DFT results

Within PBEsol, Ru₂GeSi in P2₁ ((001) biaxial strain, ε = +0.5%) is found to have a lowest Γ-point phonon frequency excluding acoustic modes (imaginary reported as negative) of 135.3 cm-1.
Within MACE-MPA-0 (machine-learned potential), CoRuSn₄ in P4/mmm is found to have a lowest Γ-point phonon frequency excluding acoustic modes (imaginary reported as negative) of 63.50 cm-1.
Within MACE-MPA-0+D3(BJ) (machine-learned potential), Ga₂AlP₃ in P3m1 ((0001) biaxial strain, ε_∥ = +2.4%, ε_⊥ = 0) is found to have a lowest Γ-point phonon frequency excluding acoustic modes (imaginary reported as negative) of 50.43 cm-1.
Within PBEsol, D022 TaAl3 in I4/mmm (-1% uniaxial strain along [110]) is found to have a lowest Γ-point phonon frequency excluding acoustic modes (imaginary reported as negative) of 163.1 cm-1.
Al2TaNbO8 in Cm was studied in PET-OMat-S (machine-learned potential), where its lowest Γ-point phonon frequency excluding acoustic modes (imaginary reported as negative) equals 106.3 cm-1.
Within rev-vdW-DF2, LiSbO2 in P4mm (-0.8% uniaxial strain along [110]) is found to have a lowest Γ-point phonon frequency excluding acoustic modes (imaginary reported as negative) of 248.8 cm-1.
InGaSe2 in R3m was studied in PBE+D3, where its lowest Γ-point phonon frequency excluding acoustic modes (imaginary reported as negative) equals 46.95 cm-1.
Al₄PSb₃ in P4̄m2 (applied [001]–[110] shear of +4.5%) was studied in PET-MAD-S 1.6 (machine-learned potential), where its lowest Γ-point phonon frequency excluding acoustic modes (imaginary reported as negative) equals 60.44 cm-1.
Ba₃NP in Pm3̄m was studied in MACE-MPA-0 (machine-learned potential), where its lowest Γ-point phonon frequency excluding acoustic modes (imaginary reported as negative) equals -60.06 cm-1.
Within PET-MAD-S 1.6 (machine-learned potential), NbW2SiGe5 in Cm is found to have a lowest Γ-point phonon frequency excluding acoustic modes (imaginary reported as negative) of 140.7 cm-1.
Within PBE, Ba₂ZrTiO₆ in Amm2 ((100) biaxial strain, ε = -1%) is found to have a lowest Γ-point phonon frequency excluding acoustic modes (imaginary reported as negative) of 85.60 cm-1.
Within EAM (force field), Zr₂NiCo₃ in R3̄m is found to have a lowest Γ-point phonon frequency excluding acoustic modes (imaginary reported as negative) of 108.3 cm-1.
PbSiPAs in R3m was studied in LDA, where its lowest Γ-point phonon frequency excluding acoustic modes (imaginary reported as negative) equals 52.94 cm-1.
TiCoNiSi₆ in P3m1 was studied in SevenNet-0 (machine-learned potential), where its lowest Γ-point phonon frequency excluding acoustic modes (imaginary reported as negative) equals 87.15 cm-1.
Within PBE+D3(BJ), mercury monoxide (HgO) in P3₂21 (+0.75% uniaxial strain parallel to [11̄00]) is found to have a lowest Γ-point phonon frequency excluding acoustic modes (imaginary reported as negative) of 37.43 cm-1, a mean high-frequency relative permittivity of 6.140 and an orientationally averaged refractive index in the long-wavelength limit of 2.478. Experiment gives unstrained HgO (yellow, Pnma) a refractive index of 2.37.
BNT (NaBiTi₂O₆) in P4mm ((001) biaxial strain, ε = +1%) was studied in LDA, where its lowest Γ-point phonon frequency excluding acoustic modes (imaginary reported as negative) equals 34.59 cm-1, its mean high-frequency relative permittivity equals 6.208, its orientationally averaged refractive index in the long-wavelength limit equals 2.492 and its refractive index difference n_e − n_o equals -0.069. Measurements on NaBiTi2O6 (alloy, R3c) find a refractive index of 2.321 (film, transmission fringes).